DFT results

- wurtzite AlN with Ca on 33.3% of the cation sites and V on 16.7% of the cation sites, stress-free, one quasi-random Al24Ca16V8N48 cell: PBEsol (remark: not checked against measurements) lattice parameter a 3.325 Å, c lattice parameter 5.318 Å
- Y3Os8B6 [Fmmm], axes a < b < c: r2SCAN lattice parameter a 5.499 Å, lattice constant b 9.508 Å, unit-cell parameter c 17.641 Å [experimental value: a = 5.479, b = 9.514, c = 17.697 Å (single crystal, 295 K, single-crystal X-ray diffraction, on the paper's own axes)]
- orthorhombic Pca2_1 Hf0.5Zr0.5O2 with La and Sc on 6.25% and 6.25% of the cation sites and compensating V_O on 3.12% of the O sites, stress-free, one quasi-random Hf14Zr14La2Sc2O62 cell: r2SCAN+rVV10 (remark: not checked against measurements; the polar phase is strongly distorted) lattice parameter a 5.237 Å, b 5.080 Å, c lattice parameter 5.127 Å
- Gd,Nb-codoped polar orthorhombic HfO2 (Pca2₁) with 3.12% Gd and 3.12% Nb on the cation sites, stress-free, one quasi-random Hf30GdNbO64 cell: LDA (remark: not checked against measurements) lattice parameter a 5.189 Å, b 4.986 Å, c lattice parameter 5.006 Å